DFT results

GGA-PBEsol predicts that YNiCu (space group Pmma, orthorhombic) has a V/N of 17.2 Å3/atom. HISS gives Hf2SiNi4Ge4 (space group Immm) a V/N of 14.5 Å3/atom. r²SCAN gives L12 ScPd₃ a V/N of 15.7 Å3/atom. Experimentally, ScPd3 (Pm-3m) has a volume of 15.50 Å³/atom (diffraction). rVV10 gives C11H17NO3 (space group P1) a V/N of 8.3 Å3/atom. Measurements on it find a volume of 8.79 Å³/atom (150 K, diffraction). GGA-PBEsol gives BaCa₅O₆ (space group C2/m, monoclinic) a V/N of 14.8 Å3/atom. SevenNet-0 (machine-learned potential) gives La2SnO (space group P4/nmm) a V/N of 26.6 Å3/atom. r2SCAN+rVV10 gives TaCoS₅ (space group Cmcm, orthorhombic) a V/N of 18.0 Å3/atom. HSE predicts that Ag2Sb2MnTe6 (space group C2/m) has a V/N of 28.9 Å3/atom. PET-MAD-S 1.6 (machine-learned potential) predicts that Al₈PAs₄Sb₃ (space group R3m, rhombohedral) has a V/N of 25.0 Å3/atom. BEEF-vdW gives C2H6N4Se2 (space group P21/c) a V/N of 13.0 Å3/atom. GGA-PBEsol predicts that Mn₂CrGeS₆ (space group R3, rhombohedral) (+4.5% axial strain in the [0001] direction) has a V/N of 15.9 Å3/atom. r2SCAN+rVV10 predicts that Ta₂CoZn (space group P4/mmm, tetragonal) has a V/N of 14.7 Å3/atom. r²SCAN predicts that ZrTi₂Si₂ (space group P4/mbm, tetragonal) (-2% axial strain in the [001] direction) has a V/N of 16.1 Å3/atom. GGA-PBEsol predicts that MgTiF6 (space group P-31c) (+1.5% uniaxial strain along [0001]) has a V/N of 12.6 Å3/atom. MS-PBEl predicts that SrLi₄Ge₃ (space group P4/mmm, tetragonal) has a V/N of 21.3 Å3/atom. r²SCAN gives Ba₄SbTe₂Br (space group I4/mmm, tetragonal) a V/N of 43.3 Å3/atom.